Simulation summary

HfTe<sub>4</sub> (space group #124), (110) face, 13.8 Å film
functional: DFT (r2SCAN)
computed band gap E<sub>g</sub>: 0.00 eV

TiO2 (space group Pnma)
functional: HSEsol
computed band gap E<sub>g</sub>: 4.67 eV
expt.: TiO2 (phase not stated): band gap 3.2 eV (pure)

CaNiPN (space group #129), (100) face, 10.9 Å film
functional: hybrid DFT (HSE06)
computed band gap E<sub>g</sub>: 0.00 eV

K2AgAuS2 (space group C2/m), (010) surface, 6.3 Å film
functional: HISS
computed band gap E<sub>g</sub>: 3.48 eV

LiBa<sub>2</sub>RuO<sub>6</sub> (space group #225), (110) face, 5.6 Å film
functional: r²SCAN+D3(BJ)-ATM
computed band gap E<sub>g</sub>: 0.18 eV

BaRh<sub>2</sub>Ge<sub>2</sub> (space group #139), (101) face, 11.8 Å film
functional: r²SCAN+SOC
computed band gap E<sub>g</sub>: 0.00 eV

MgZnS<sub>2</sub> (space group #26), (010) face, 6.8 Å film
functional: DFT (r2SCAN)
computed band gap E<sub>g</sub>: 3.49 eV

Ba<sub>5</sub>Mg<sub>4</sub>Ga, thin (110)-oriented layer, about 9 Å thick ({110} on the underlying cubic axes), with Ge for the outermost Ga
functional: DFT-PBEsol
computed band gap E<sub>g</sub>: 0.00 eV

stibnite Sb2S3 (space group Pnma)
functional: HSE06+D3
computed band gap E<sub>g</sub>: 1.86 eV
expt.: band gap 1.7 eV (antimonite)

UPtAl (space group P-62m), (10-10) surface, 5.9 Å film
functional: DFT (LDA)
computed band gap E<sub>g</sub>: 0.00 eV
expt.: bulk UPtAl (P-62m): band gap 0 eV (a metal, no gap)

InGaSTe (space group R3m)
functional: HISS
computed band gap E<sub>g</sub>: 1.67 eV

TlMnSbI<sub>6</sub> (space group #149), (11-20) face, 11.3 Å film
functional: HISS
computed band gap E<sub>g</sub>: 3.00 eV

La2Fe2Al2C (space group C2/m), (010) surface, 8.4 Å film
functional: DFT (r2SCAN)
computed band gap E<sub>g</sub>: 0.00 eV

Ta<sub>3</sub>Mo<sub>2</sub>Fe (space group #123), (110) face, 6.7 Å film
functional: PBEsol+DMFT
computed band gap E<sub>g</sub>: 0.00 eV

BaPtO3 (space group C2/m)
functional: HSEsol
computed band gap E<sub>g</sub>: 3.41 eV

Ti<sub>2</sub>SnN (space group #194), (11-20) face, 6.3 Å film
functional: HSE03
computed band gap E<sub>g</sub>: 0.00 eV

PtZn3, (100) film, about 8 Å thick, with Ni for the outermost Pt
functional: hybrid DFT (HSE06)
computed band gap E<sub>g</sub>: 0.00 eV

ScHfAg (space group #62), (110) face, 8.5 Å film
functional: HISS
computed band gap E<sub>g</sub>: 0.00 eV

Mg<sub>4</sub>PdZn<sub>2</sub> (space group #166), (0001) face, 21.6 Å film
functional: HISS
computed band gap E<sub>g</sub>: 0.00 eV

Sr<sub>2</sub>Ga<sub>2</sub>Ge (space group #12), (010) face, 8.4 Å film
functional: HISS
computed band gap E<sub>g</sub>: 0.00 eV

hcp Au, (11-20) face, 8.6 Å film
functional: hybrid DFT (HSE06)
computed band gap E<sub>g</sub>: 0.00 eV
expt.: bulk Au (phase not stated): band gap 0 eV (a metal, no gap)

LaGaAl<sub>3</sub> (space group #107), (100) face, 6.4 Å film
functional: hybrid DFT (HSE06)
computed band gap E<sub>g</sub>: 0.00 eV

Zr<sub>3</sub>Ti<sub>2</sub>Zn (space group #123), (110) face, 6.4 Å film
functional: hybrid DFT (HSE06)
computed band gap E<sub>g</sub>: 0.00 eV

RhPtGe<sub>2</sub> (space group #31), (010) face, 5.5 Å film
functional: HSE03
computed band gap E<sub>g</sub>: 0.00 eV

Ti<sub>6</sub>CoS<sub>2</sub> (space group #189), (10-10) face, 17.3 Å film
functional: DFT-PBEsol
computed band gap E<sub>g</sub>: 0.00 eV

CaNi<sub>4</sub>Sb<sub>2</sub> (space group #136)
functional: hybrid DFT (HSE06)
computed band gap E<sub>g</sub>: 0.00 eV

Li2TlMnBr6 (space group P-1)
functional: DFT-PBEsol
computed band gap E<sub>g</sub>: 0.00 eV

ullmannite-type IrBiSe
functional: hybrid DFT (HSE06)
computed band gap E<sub>g</sub>: 1.22 eV

HfPtCuIn (space group #216), (110) face, 4.6 Å film
functional: DFT-PBEsol
computed band gap E<sub>g</sub>: 0.00 eV

Nb<sub>3</sub>MoCo<sub>2</sub>Cu<sub>2</sub> (space group #99)
functional: DFT-PBEsol
computed band gap E<sub>g</sub>: 0.00 eV

Ca2PtP, (010) film, about 9 Å thick (on the ordered crystal's own axes)
functional: vdW-DF3-opt1
computed band gap E<sub>g</sub>: 0.00 eV

NbRhAu (space group #107)
functional: HISS
computed band gap E<sub>g</sub>: 0.00 eV